Computed values

| compound | space group | method | remark | result | measured |
|---|---|---|---|---|---|
| PdH | Fm-3m | r2SCAN+rVV10 | - | bulk modulus B_0 196 GPa | bulk modulus = 187 GPa (polycrystal, X-ray diffraction in a diamond anvil cell) |
| CuMnO2 | C2/m | HSE06+D3 | in its own antiferromagnetic order | net magnetization 0.0 μB per atom | - |
| K3SmGa3B12S12I | P6322 | vdW-DF-cx | 4f levels left out | theoretical minimum vertical gap between the valence and conduction bands 2.51 eV | optical gap = 2.35 eV (diffuse reflectance) |
| monoclinic Rb5Li6B11O22 | #5 | r2SCAN+D4 | - | heat of formation -2.5 eV/atom | - |
| L12 Mn3Ir | #221 | B3LYP | - | net magnetization 1.0 μB per atom | - |
| GdPt2 | Fd-3m | BLYP | - | spin moment of gadolinium 6.89 μ_B | - |
| orthorhombic copper germanate | #51 | BLYP | it relaxed far from the starting structure | spin moment of copper 0.54 μ_B | - |
| LiFePO4 | Pnma | PBE | - | theoretical minimum vertical gap between the valence and conduction bands 0.52 eV | - |
| wurtzite zinc sulphide | #186 | revPBE+D3 | - | orientation-averaged shear modulus G 31.3 GPa; Young's modulus of a randomly oriented polycrystal 82.9 GPa; effective isotropic Poisson ratio 0.322; elastic constant C11 121 GPa; elastic constant C12 60.5 GPa; elastic constant C13 46.5 GPa | shear modulus = 33.3 GPa (single crystal), Young's modulus = 87.3 GPa (single crystal), Poisson's ratio = 0.31 (single crystal), C11 = 131.2 GPa, C12 = 60 GPa (single crystal, ultrasonic), C13 = 50.9 GPa |
| Heusler Pd2HfAl | #225 | r2SCAN | - | v_L 4.34 km s⁻¹; transverse acoustic velocity 1.48 km s⁻¹; Debye temperature (Θ_D) 197 K | Debye temperature = 177 K (cubic Heusler, calorimetric, heat capacity) |
| orthorhombic CsCu2I3 (cesium copper iodide) | #63 | r2SCAN+rVV10, corrected for spin-orbit coupling | - | heat of formation -0.7 eV/atom | - |
| pyromorphite (lead chlorophosphate) | - | r2SCAN | - | high-frequency relative permittivity 4.09 | - |
| cubic Ce-Pd-Bi compound Ce3Pd3Bi4 | #220 | BEEF-vdW | - | theoretical electronic band gap 0.2 eV | - |
| D023 hafnium trialuminide | - | HSE06, corrected for spin-orbit coupling | - | heat of formation -0.5 eV/atom | formation enthalpy = -148 kJ/mol, or -0.384 eV per atom (give or take 0.021, at 300 K, by direct drop calorimetry) |
| fct iron platinum | - | B3LYP | - | heat of formation -0.5 eV/atom | formation enthalpy = -45.9 kJ/mol (give or take 0.02) |
| cubic scandium fluoride | - | optB86b-vdW | - | average volume per atom 16 Å³ per atom | volume = 16.15 Å³/atom (300 K, diffraction) |
| cubic Mn5Si3O12 | #230 | revPBE | - | theoretical electronic band gap 0.7 eV | - |
| perovskite rubidium manganese fluoride | #221 | revPBE | of the electrons alone, at long wavelengths | refractive index n 1.59; birefringence magnitude 0.000 | refractive index = 1.459 |
| orthorhombic Dy4GaSbS9 | #41 | HSEsol | 4f levels left out | theoretical minimum vertical gap between the valence and conduction bands 3.09 eV | band gap = 2.58 eV (orthorhombic) |
| cubic rhodium triarsenide (RhAs3) | #204 | MS2 | - | elastic constant C33 251 GPa; elastic constant C44 80.1 GPa; elastic constant C66 80.1 GPa | - |
| monoclinic gold monoselenide (AuSe) | #12 | PBE+D3 | - | a 7.800 Å; unit-cell parameter b 3.743 Å; lattice parameter c 6.477 Å; lattice angle β 108.94 deg | a = 8.355, b = 3.663, c = 6.262 Å (X-ray diffraction, on the paper's own axes) |
| CsCl-type cesium iodide | #221 | r2SCAN0 | - | theoretical electronic band gap 5.9 eV | band gap = 6.4 eV |
| Na2Be4(B2O5)(BO3)2 | P1 | r2SCAN | - | theoretical electronic band gap 5.7 eV | - |
| hexagonal Ta4AlC3 (tantalum aluminum carbide) | #194 | B3LYP | without LO-TO splitting | maximum zone-center phonon frequency (no LO-TO splitting) 682 cm-1 | highest zone-centre phonon = 685 cm⁻¹ (α, highest Raman-active mode, E1g, Raman spectroscopy) |